Simulation summary

Mo3AlCN (space group P-3m1) / HSE06 / computed band gap 0.00 eV
LaIrSiN (space group P4/nmm, #129) / PBEsol / phonon-limited resistivity at 300 K 36.3 μΩ cm
CuNbO3 (space group C2/m) / PBEsol (remark: doubtful) / static dielectric constant 18.6
LiZrSe₂ (space group P-3m1, #164), under uniaxial strain of -1.5% in the [0001] direction / MACE-MPA-0 (machine-learned potential) (remark: without LO-TO splitting) / highest zone-center phonon frequency 318 cm-1
InGa₂AlAs₄ (space group P3m1, #156) / WC (remark: doubtful: the gap is so narrow that the bands may be crossed or inverted) / computed smallest direct gap 0.127 eV
Zr₄NiSi (space group I422, #97) / MACE-MPA-0 (machine-learned potential) / shear modulus (Hill average) 49.17 GPa / Young's modulus (Hill average) 128.9 GPa / elastic constant C11 171.4 GPa / elastic constant C12 87.10 GPa / elastic constant C13 86.91 GPa / elastic constant C33 157.1 GPa
Zr₂SnC MAX phase / optB86b-vdW / density of states within about 0.2 eV of the Fermi level 0.401 states/eV per atom
ZrSe₂I₂ (space group C2/m, #12) / evGW@r²SCAN / computed band gap 2.58 eV
ZnAl₂HfN₄ (space group I-42m, #121) / BEEF-vdW / shear modulus (Hill average) 75.27 GPa / Young's modulus (Hill average) 196.2 GPa / elastic constant C11 217.7 GPa / elastic constant C12 133.8 GPa / elastic constant C13 135.8 GPa
montroydite (HgO) (space group Pnma, #62), -2% (001) biaxial strain / r²SCAN+D3(BJ) / lowest optical phonon at the zone centre (negative if imaginary) 34.97 cm⁻¹
NaICl2 (space group R-3m) / HSE03 / mean electron effective mass 0.87 m_e
CuSnF6 (space group P-1), -4.5% uniaxial strain along [010] / HSE06 / volume 13.8 Å³/atom; vs experiment: unstrained CuSnF6 (P-1): volume 13.44 Å³/atom (diffraction)
EuAg₃Ga (space group I4mm, #107) / PBEsol+U / net magnetic moment 1.46 μB/atom
Sr₂CdSe₂F₂ (space group P-4m2, #115) / LDA (remark: doubtful) / hole mass (harmonic mean over directions) 0.643 m_e
Be₅S₄Te (space group I-4m2, #119) / LDA / formation energy -0.97 eV/atom
ScAgTe₂ (space group P-42₁m, #113) / AM05 / volume 25.6 Å³/atom
WP₂ (space group C2/m, #12), under +5.4% shear between [100] and [010] / HSE06 / computed band gap 0.00 eV; vs experiment: unstrained WP2 (Cmc21): band gap 0 eV (a metal, no gap)
Cr₂AlB (space group P6₃/mmc, #194), under uniaxial strain of +0.8% in the [11-20] direction / optB86b-vdW / density of states within about 0.2 eV of the Fermi level 0.878 states/eV per atom
In₃GaAlAs₂Sb₃ (space group Cm, #8) / HSE06 / volume 29.8 Å³/atom
Al₂GeSe (space group I-42d, #122), +1% (001) biaxial strain / r2SCAN / lowest optical phonon at the zone centre (negative if imaginary) 95.04 cm⁻¹ / mean electronic relative permittivity 9.264 / long-wavelength refractive index (mean over directions) 3.044
GeSi₅ (space group Imm2, #44), under uniaxial strain of +3% in the [001] direction / r2SCAN / energy relative to the unstrained cell 7.591 meV/atom / uniaxial stress, positive in tension 4.058 GPa
Mg₃ZnTi₂O₈ (space group R-3m, #166) / DD-RSH-CAM+SOC / computed smallest direct gap 7.712 eV
ScSbSe3 (space group P21/m) / N12 (remark: doubtful) / mean electronic relative permittivity 13.07 / long-wavelength refractive index (mean over directions) 3.615
CuYSe₂ (space group P3m1, #156) / LDA / volume 24.4 Å³/atom
Ti5Ru (space group P4/mmm) / PBEsol / resistivity times mean free path, ρλ (in the basal plane) 6.097 10⁻¹⁶ Ω m² / resistivity times mean free path, ρλ (along c) 16.16 10⁻¹⁶ Ω m² / Poisson's ratio (Hill average) 0.308 / longitudinal speed of sound in a polycrystal 6.079 km/s / transverse speed of sound in a polycrystal 3.204 km/s / elastic Debye temperature 425.0 K
NaAg₂InCl₆ (space group R3, #146) / HISS / computed band gap 4.13 eV
In₃Ga₂B₂P₇ (space group R3m, #160) / N12 (remark: doubtful: the gap is so narrow that the bands may be crossed or inverted) / computed smallest direct gap 0.067 eV
AlNbO4 (space group P2/c), -2% biaxial strain in the (100) plane / GW (G0W0 from PBEsol) / computed smallest direct gap 5.106 eV
Mg2SiO4 (space group Cmc21) / LDA (remark: doubtful: it includes the strain energy of another functional's geometry) / formation energy -3.09 eV/atom; vs experiment: Mg2SiO4 (Pnma): formation enthalpy -2174 kJ/mol (298 K)
YPd₂Al (space group P6₃/mmc, #194), P = 12 GPa / r2SCAN / volume 17.1 Å³/atom
ScInAl2N4 (space group R3m) / GAM / elastic constant C33 434.9 GPa / elastic constant C44 95.78 GPa / Poisson's ratio (Hill average) 0.273 / longitudinal speed of sound in a polycrystal 7.874 km/s / transverse speed of sound in a polycrystal 4.401 km/s / elastic Debye temperature 667.4 K
Y2CuAu (space group Fm-3m) / PBEsol+U / density of states within about 0.2 eV of the Fermi level 0.563 states/eV per atom / mean Fermi velocity 4.339 10⁵ m/s